Computed values

Cr2Al, (110) film, about 8 Å thick, with Tl for the outermost Al by r²SCAN -> calculated VBM–CBM gap 0.0 eV
AlCu2InO4 in P-3m1, (11-20) surface plane, 7.8-Å-thick slab by HSEsol -> calculated VBM–CBM gap 1.5 eV
CuSnO2 in I4mm by GGA-PBE -> calculated VBM–CBM gap 0.0 eV
gallium monosulfide (GaS) in R-3m, two-dimensional crystal, layer count 1 by HSE06@PBE -> calculated VBM–CBM gap 3.4 eV; vs measured: GaS (3-layer polytype, R-3m): band gap 2.55 eV (film, room-temperature photoluminescence)